Crystal & Symmetry & Functional & Remark & Result & observed \\
\hline
CeGeAsO₆ & P312, trigonal & r²SCAN & the magnetic order is undecided & magnetization M 0.1 Bohr magnetons per atom & - \\
Sb₃AsTe₂ & P3m1, trigonal & r²SCAN+D4 & - & cell volume per atom 30 Å³/atom & - \\
NeSF6 & Cmcm & r²SCAN+rVV10 & - & cell volume per atom 13 Å³/atom & - \\
Rb₄Hf₁₁Te₂₄ & P3̄1m, trigonal & r²SCAN+rVV10 & - & calculated bandgap energy 0.3 eV & - \\
NdMoN3 & R-3c & r²SCAN & - & cell volume per atom 12 Å³/atom & - \\
Li₂CaO₂ & P3̄m1, trigonal & HSE & - & calculated min. direct gap 6.65 eV & - \\
BaCrO₄ & I4₁/a, tetragonal & HSE & - & calculated bandgap energy 4.1 eV & BaCrO4 (Pnma): band gap = 2.63 eV (powder, UV-visible diffuse reflectance) \\
CaCl2 & Pa-3 & r²SCAN+rVV10 & - & magnetization M 0.0 Bohr magnetons per atom & - \\
Mo₄GaB₄ & Immm, orthorhombic & r²SCAN & - & magnetization M 0.0 Bohr magnetons per atom & - \\
KNO3 & Pmmn & r²SCAN+rVV10 & - & shear modulus G 15 GPa; Young's modulus of elasticity 38 GPa & KNO3 (Pnma): shear modulus = 7.17 GPa, Young's modulus = 18.9 GPa \\
K₂Au₂TiTe₄ & I222, orthorhombic & HSE & - & calculated min. direct gap 1.39 eV & - \\
Y2MoO6 & C2/c & r²SCAN+U & - & shear modulus G 57 GPa; Young's modulus of elasticity 149 GPa & - \\